Computed values

Crystal	Symmetry	System	Theory	Remark	Result	experiment
β-MoGe2	I4/mmm	-	r2SCAN-L	-	V/N 15.3 Å³ per atom	MoGe2 (Pnma): volume = 15.65 Å³/atom (diffraction)
AgAuK2P2Rb2	Pm	2/2 superlattice	DFT-HSE06	-	avg. distance from Ag to its 2 NNs 2.449 Å; avg. distance from Au to its 2 NNs 2.405 Å	-
BaGeSi	P2/c	2/2 superlattice	DFT-PBEsol	-	average DOS within approximately ±0.4 eV of the Fermi level 0.281 states/eV per atom; Voigt–Reuss–Hill shear modulus 33.85 GPa; E_VRH 83.12 GPa; Poisson's ratio from the Hill-averaged bulk and shear moduli 0.228; polycrystalline longitudinal sound velocity 4.353 km/s; transverse wave speed c_T in a polycrystalline solid 2.584 km/s	-
Cu3In	I4/mmm	-	vdW-DF3-opt1	-	theoretical VBM–CBM gap 0.00 eV	-
V2Ru3Ge2	R3m	-	DFT-PBEsol	-	average DOS within approximately ±0.4 eV of the Fermi level 0.381 states/eV per atom	-
RuTa4W	P4/mmm	-	MACE-MPA-0 (machine-learned potential)	-	compression modulus 286 GPa	-
S2Ta	R-3m	-	rev-vdW-DF2	-	V/N 19.6 Å³ per atom	S2Ta (Fmm2): volume = 35.06 Å³/atom (diffraction)
Co2IrMo	Ama2	-	SevenNet-0 (machine-learned potential)	-	heat of formation -0.17 eV/atom	-
VFeNiPt	P4/mmm	2 + 2 superlattice	PBEsol+DMFT	-	maximum long-time d-shell magnetic moment in the paramagnetic phase 1.121 μ_B; max. instantaneous d moment 2.108 μ_B; quasiparticle mass enhancement 2.031	-
bct Sn	I4/mmm	-	r2SCAN-L	-	average DOS within approximately ±0.4 eV of the Fermi level 0.566 states/eV per atom	-
Ti4Mn3Rh	P4/mmm	-	DFT-PBEsol	-	heat of formation -0.47 eV/atom	-
AgCO3	R-3c	-	DFT-r2SCAN	-	average DOS within approximately ±0.4 eV of the Fermi level 0.486 states/eV per atom	-
NiRhY2	Pmmn	2/2 superlattice	DFT-PBEsol	-	average DOS within approximately ±0.4 eV of the Fermi level 0.507 states/eV per atom; Voigt–Reuss–Hill shear modulus 31.03 GPa; E_VRH 83.53 GPa; Poisson's ratio from the Hill-averaged bulk and shear moduli 0.346; polycrystalline longitudinal sound velocity 4.429 km/s; transverse wave speed c_T in a polycrystalline solid 2.150 km/s	-
HfS2Se2Ta	Cm	-	vdW-DF3-opt1	doubtful: it includes the strain energy of another functional's geometry	heat of formation -1.25 eV/atom	-
Rb6Se5Te	P31m	-	DFT-r2SCAN	-	V/N 40.9 Å³ per atom	-
Nb3Zn	Pm-3n	-	DFT-PBEsol	-	theoretical VBM–CBM gap 0.00 eV	-
AsBiCs3K2Rb	P3m1	1/1 superlattice	PET-OMAD-S (machine-learned potential)	-	heat of formation -0.34 eV/atom	-
Ir2Rh2TaTiZn2	P-4m2	2/2 superlattice	PET-OMat-S (machine-learned potential)	-	V/N 14.7 Å³ per atom	-
GeRu4Si	Pmc21	1/1 superlattice	DFT-r2SCAN	-	average DOS within approximately ±0.4 eV of the Fermi level 0.790 states/eV per atom	-
MgZnC2N4	R-3m	2 + 2 superlattice	PET-OMAD-S (machine-learned potential)	-	heat of formation -0.38 eV/atom	-
Co4NNi4	I4/mmm	1/1 superlattice	SevenNet-l3i5 (machine-learned potential)	-	V/N 10.4 Å³ per atom	-
HfFeIr2Co2Ga2	P-4m2	-	optB86b-vdW	-	average DOS within approximately ±0.4 eV of the Fermi level 0.541 states/eV per atom; spin polarization near E_F -37.01 %; max. atomic spin moment m_s 2.644 μ_B	-
PdPtZr6	Pm-3	-	PET-OMat-S (machine-learned potential)	-	polycrystalline longitudinal sound velocity 4.153 km/s; transverse wave speed c_T in a polycrystalline solid 1.680 km/s; elastic-constant Debye temperature T_D 207.0 K	-
F2SSc2Se	P21/m	4/4 superlattice	HISS+SOC	-	theoretical VBM–CBM gap 1.58 eV	-
LaScSiZr	Amm2	1/1 superlattice	DFT-HSE06	doubtful: it includes the strain energy of another functional's geometry	heat of formation -0.47 eV/atom	-
La2PSe2TeY2	P2/m	2/2 superlattice	MACE-MPA-0 (machine-learned potential)	-	compression modulus 67 GPa	-
CoCr4Rh	Pmma	2/2 superlattice	DFT-r2SCAN	doubtful	average nearest-neighbor distance 2.435 Å; lattice parameter a 4.672 Å; b-axis lattice constant 4.644 Å; lattice constant c 6.570 Å; avg. distance from Rh to its 16 NNs 2.768 Å	-
Al4CoCuTi4	P4mm	2/2 superlattice	MACE-MPA-0 (machine-learned potential)	-	heat of formation -0.40 eV/atom	-
Ta4FeCo	I422	-	AM05	-	average DOS within approximately ±0.4 eV of the Fermi level 1.052 states/eV per atom	-
BSe	-	freestanding sheet, double layer, interlayer rotation 180°, Se–Se eclipsed across the interface	N12-SX	-	electron affinity 2.50 eV	-
F2La2SSe	P21/m	2/2 superlattice	TPSSh	-	theoretical VBM–CBM gap 1.86 eV	-
ZnPbBi2	P4/mmm	-	PET-OMat-S (machine-learned potential)	-	single-crystal elastic constant C11 48.60 GPa; single-crystal elastic constant C12 55.27 GPa; single-crystal elastic constant C13 33.01 GPa; single-crystal elastic constant C33 75.43 GPa; single-crystal elastic constant C44 2.03 GPa; Γ-point frequency of the computational cell's topmost phonon branch 90.31 1/cm	-